{"compound": "RuCo3Si8", "space_group": "R-3m, #166", "system": "4 GPa", "method": "GFN1-xTB (tight binding)", "cell volume per atom [Å³/atom]": 14}
{"compound": "Ag3AuCl4", "space_group": "P-43m, #215", "method": "PBEsol+U", "cell volume per atom [Å³/atom]": 25}
{"compound": "B20 MnSi", "space_group": "P213", "system": "-2.4% biaxial strain in the (001) plane", "method": "PBE", "magnetization M [μ_B/atom]": 0.4, "experiment": "unstrained MnSi (cubic B20, P213): saturation moment per atom 0.2 μB (single crystal, SQUID magnetometry)"}
{"compound": "KNa2PS4", "space_group": "I-42m, #121", "method": "MACE-MPA-0 (machine-learned potential)", "G_Hill [GPa]": 9.36, "aggregate Young's modulus Y (VRH) [GPa]": 24.73, "second-order elastic constant C11 [GPa]": 45.82, "second-order elastic constant C12 [GPa]": 13.03, "second-order elastic constant C13 [GPa]": 16.26, "second-order elastic constant C33 [GPa]": 28.32}
{"compound": "Al3As2Sb", "space_group": "I-4m2", "method": "MS2", "cell volume per atom [Å³/atom]": 25}
{"compound": "ordered Ge0.4Si0.6", "space_group": "C2/m, #12", "system": "+1% (001) biaxial strain", "method": "GFN1-xTB (tight binding)", "strain energy per atom [meV atom⁻¹]": 1.951, "average in-plane stress (σxx + σyy)/2 (tensile > 0) [GPa]": 1.354}
{"compound": "AgCu2Al3O6", "space_group": "C2/m, #12", "system": "-1.5% (001) biaxial strain", "method": "revPBE+D3(BJ)", "hole effective mass mh* harmonically averaged over directions [m_0]": 1.416}
{"compound": "MoP", "space_group": "P63/mmc", "system": "-1.5% uniaxial strain along [1-100]", "method": "PBE", "theoretical band gap [eV]": 0.0, "experiment": "unstrained MoP (P-6m2): band gap 0 eV (a metal, no gap)"}
{"compound": "iron thiophosphate", "space_group": "C2/m, #12", "system": "+2.4% biaxial (001) strain at constant perpendicular cell length", "method": "rev-vdW-DF2", "remark": "not the ground state", "magnetization M [μ_B/atom]": 0.0}
{"compound": "Y2GeSiO7", "space_group": "Cm", "system": "+2% uniaxial strain along [001], other dimensions held", "method": "PBEsol", "theoretical band gap [eV]": 4.4}
{"compound": "Co2OS", "space_group": "P3m1, #156", "method": "MACE-MPA-0 (machine-learned potential)", "remark": "doubtful: it relaxed to a cell whose proportions differ from the given one's by over 8%", "cell volume per atom [Å³/atom]": 15}
{"compound": "SrRuN2", "space_group": "P4/nmm, #129", "method": "PBE", "D(E) averaged from about 0.2 eV below to about 0.2 eV above EF [states/eV per atom]": 0.611}
{"compound": "PbGe2SiS5", "space_group": "Cm, #8", "method": "HSE06@PBE", "theoretical Eg (direct) [eV]": 1.784}
{"compound": "boron nitride", "system": "atomically thin sheet", "method": "r2SCAN+SOC", "electron affinity [eV]": 0.8}
{"compound": "ordered Sn0.5Si0.5O2", "space_group": "Cmmm, #65", "system": "-1% (001) biaxial strain", "method": "PBE+D3(BJ)", "cell volume per atom [Å³/atom]": 10}
{"compound": "PtNiGe2", "space_group": "P21/m", "method": "PBEsol", "a-axis lattice constant [Å]": 5.454, "unit-cell edge length b [Å]": 3.596, "c lattice constant [Å]": 5.994, "volumetric mass density [g/cm3]": 11.27, "mean nearest-neighbor separation [Å]": 2.390, "conventional unit cell angle β [degrees]": 90.10}